DFT results

## rock-salt CrN
RPBE results
remark: not the ground state
θ$_D$ from the mean sound velocity: 697.0 K

## Ti$_2$HfC$_3$ (space group C2/m, no. 12), -2% [100] uniaxial strain
PET-MAD-S 1.6 (machine-learned potential) results
strain energy: 5.444 meV atom⁻¹
uniaxial normal stress (compression negative): -7.912 GPa

## Co2Ag3Cu11 (space group P3m1), -0.8% uniaxial strain along [0001]
MACE-MPA-0 (machine-learned potential) results
strain energy: 0.455 meV atom⁻¹
uniaxial normal stress (compression negative): -1.385 GPa

## face-centered tetragonal In
optB86b-vdW results
electronic density of states near the Fermi level (within about 0.2 eV): 0.444 states/eV per atom
avg. Fermi velocity v$_F$: 14.68 10⁵ m/s

## MoTe$_2$, 2D slab, -2.4% equibiaxial in-plane strain
hybrid DFT (HSE06) results
calculated bandgap energy: 1.60 eV

## BP (space group P$\bar{6}$m2, no. 187)
rVV10 results
calculated bandgap energy: 0.71 eV
expt.: BP (phase not stated): band gap = 2.1 eV (approximate value)

## Ni$_2$CoFe$_2$ (space group I4mm, no. 107), under uniaxial strain of -3.6% in the [001] direction, other dimensions fixed
DFT (PBEsol) results
calculated bandgap energy: 0.00 eV

## AlB$_2$N$_3$ (space group Cmc2$_1$, no. 36)
HSE06@PBE results
calculated bandgap energy: 5.82 eV

## CuAl$_2$ (space group I4/mmm, no. 139), P = 12 GPa
EAM (force field) results
atomic volume: 12.6 Å^3/atom
expt.: CuAl2 (I4/mcm) at ambient pressure: volume = 14.96 Å³/atom (diffraction)

## TiBaO$_2$S (space group Pmm2, no. 25), biaxial ε$_∥$ = -2.4%, (010) plane
DFT (PBEsol) results
strain energy: 13.21 meV atom⁻¹
average in-plane normal stress (+ tensile, − compressive): -5.353 GPa

## Bi$_8$Se$_3$P (space group P3m1, no. 156)
DFT (r2SCAN) results
electronic density of states near the Fermi level (within about 0.4 eV): 0.511 states/eV per atom

## TiWMoHfO$_8$ (space group Pmmm, no. 47)
DFT (PBE) results
maximum distance from Mo to its first-shell neighbors: 2.069 Å

## Zr$_2$Ge$_2$TeO (space group P4mm, no. 99), P = 10 GPa
DFT (PBE) results
remark: doubtful: the average over energy may be far from the value at the Fermi level itself, and can even change the other way
electronic density of states near the Fermi level (within about 0.2 eV): 0.160 states/eV per atom

## VTi$_3$O$_8$ (space group Cm, no. 8), biaxial ε$_∥$ = -0.5%, (001) plane
DFT (PBE) results
largest single-site spin moment (m$_{max}$): 0.887 μB
strain energy: 0.680 meV atom⁻¹
average in-plane normal stress (+ tensile, − compressive): -1.503 GPa

## ordered W$_{0.5}$Mo$_{0.5}$O$_3$ (space group P4/n, no. 85), -2.25% [100] uniaxial strain
vdW-DF-cx results
directional harmonic mean hole mass ⟨1/m$_h$*⟩⁻¹: 0.835 mₑ
strain energy: 3.752 meV atom⁻¹
uniaxial normal stress (compression negative): -4.066 GPa

## CuCrTiTe4 (space group Ima2)
MACE-MPA-0 (machine-learned potential) results
remark: doubtful
atomic volume: 26.2 Å^3/atom